[DFT (r2SCAN)] Fe2LiNaF6 (Amm2), ferromagnetic order: total magnetic moment per atom = 0.80 μ_B/atom
[DFT (PBEsol)] gamma-silicon nitride (Fd-3m) (remark: without LO-TO splitting): maximum zone-center phonon frequency (no LO-TO splitting) = 953 1/cm [measured: Si3N4 (P63/m): highest zone-centre phonon 1047 cm⁻¹ (Raman)]